Task: estimate the PBEsol result for Cd3SSeTe (space group P3m1).
Answer: second-order elastic constant C44 12.70 GPa, ν_VRH 0.363, polycrystalline P-wave velocity 3.540 km s⁻¹, speed of sound (shear waves, polycrystal) 1.640 km s⁻¹ and elastic-constant Debye temperature TD 179.3 K

Q: What does LDA give for Ga5P3As2 (space group Cm) (at 3 GPa)?
A: The computed band gap is 1.23 eV.
Experimentally, GaAs0.4P0.6 (alloy, F-43m) at ambient pressure has a band gap of 2.1 eV (300 K).

Task: estimate the RPA@r2SCAN result for Hf2GaC (space group R3m).
Answer: heat of formation -0.77 eV atom⁻¹

Q: What does HSE06 give for CuIr2Ta (space group I4/mmm, tetragonal) (remark: doubtful: it includes the strain energy of another functional's geometry)?
A: The heat of formation is -0.56 eV atom⁻¹.

Q: What does PBEsol+D3(BJ) give for CaRaBaSO6 (space group F-43m, cubic)?
A: The low-frequency dielectric constant is 16.0.

Q: What does LDA give for ZnCd2MgTe4 (space group Pmm2, orthorhombic)?
A: The computed band gap is 0.90 eV.

Task: estimate the PBEsol result for InZn2AgSe4 (space group I-42m, tetragonal).
Answer: V/N 24.7 A^3/atom

Task: estimate the rVV10 result for In4Se3S (space group R3m) (+0.5% uniaxial strain along [11-20]).
Answer: V/N 29.8 A^3/atom

Task: estimate the HSE06 result for GaAlIn2Te4 (space group P1, triclinic).
Answer: computed band gap 0.52 eV

Task: estimate the LDA result for In2Ga2P3Bi (space group Cmm2, orthorhombic).
Answer: V/N 24.7 A^3/atom

Q: What does HSE06 give for MnS (space group Cmc21)?
A: The net magnetization is 0.00 μB/atom.

Q: What does r2SCAN+rVV10 give for CoGaK2O4 (space group Pm, monoclinic)?
A: The net magnetization is 0.00 μB/atom.

Q: What does PET-OMat-S (machine-learned potential) give for In2Co3Ge2 (space group Immm, orthorhombic) (remark: without LO-TO splitting)?
A: The highest phonon wavenumber at q = 0 (without LO–TO splitting) is 279 1/cm.

Task: estimate the MACE-MPA-0 (machine-learned potential) result for GaAl3Ag4Sc4 (space group Imm2, orthorhombic).
Answer: ω_max(Γ) of the simulation cell 295.1 1/cm

Task: estimate the r2SCAN result for Sn2SrBaTe4 (space group P2/m, monoclinic).
Answer: heat of formation -1.11 eV atom⁻¹

Q: What does SevenNet-0 (machine-learned potential) give for Sn3SrS4 (space group R-3m, rhombohedral)?
A: The lowest optical-branch frequency at the BZ center (negative for an imaginary mode) is -88.96 1/cm.